First-principles data

SrIn2Bi (P4/mmm) was studied in r²SCAN+rVV10, where its B0 equals 38 GPa. Within r2SCAN, ScHfN (P3m1, #156) is found to have a B0 of 139 GPa. CuNiCoSe4 (Imma, #74) was studied in r2SCAN, where its B0 equals 97 GPa. SrSb (P63/mmc, #194) was studied in r²SCAN+rVV10, where its B0 equals 38 GPa. Within r2SCAN, ZrTi3As2P2 (P3m1) is found to have a B0 of 136 GPa. Within r²SCAN+U, VO2 (vanadium(IV) oxide) (C2/c, #15) is found to have a B0 of 124 GPa. In experiments on VO2 (monoclinic M1, P21/c), the bulk modulus is 194 GPa (single crystal, 300 K, single-crystal XRD equation of state). ScRhIrSn (I-4m2, #119) was studied in r2SCAN, where its B0 equals 187 GPa. K2CuAs (Cmcm) was studied in r²SCAN+rVV10, where its B0 equals 25 GPa. Within r2SCAN, FeCo2 (C2/m, #12) is found to have a B0 of 198 GPa. Within r2SCAN, Ba2Co2Ge2N (P-1, #2) is found to have a B0 of 53 GPa. Within r2SCAN, NaAl(AsO4)F (C2/c) is found to have a B0 of 106 GPa. ZnCo2Te4 (Fd-3m) was studied in r2SCAN, where its B0 equals 72 GPa. Within r²SCAN+rVV10, Zr3AsTe3 (P21/m, #11) is found to have a B0 of 61 GPa. Ca3Ni8Zn (R3m, #160) was studied in r2SCAN, where its B0 equals 112 GPa. Within r²SCAN+rVV10, CsSb2S4 (P-1, #2) is found to have a B0 of 22 GPa. Within r2SCAN, Ca4SbAsO (I4mm) is found to have a B0 of 54 GPa. Y2CuAuSi2 (P-6m2, #187) was studied in r2SCAN, where its B0 equals 104 GPa. La6Ir2Pt (P-31m, #162) was studied in r2SCAN, where its B0 equals 54 GPa. Within r2SCAN, Sc2ZnIn (P4/mmm, #123) is found to have a B0 of 78 GPa. Nb4MoS8 (P63/mmc, #194) was studied in r2SCAN, where its B0 equals 94 GPa. Ba3Cr2O7 (P-1, #2) was studied in r²SCAN+U, where its B0 equals 97 GPa. BaLaZn2Si2 (P-3m1) was studied in r2SCAN, where its B0 equals 62 GPa. Within r2SCAN, Sc2PdAl8 (P4/mmm, #123) is found to have a B0 of 100 GPa. AgPSe2 (P212121, #19) was studied in r²SCAN+rVV10, where its B0 equals 8 GPa.